Zn4CdS5 (I-4m2) by HSE06 hybrid DFT → theoretical smallest direct gap 3.067 eV [experimental value: Zn4CdS5 (alloy, F-43m): band gap 3.25 eV (film, 190 nm, optical absorption)]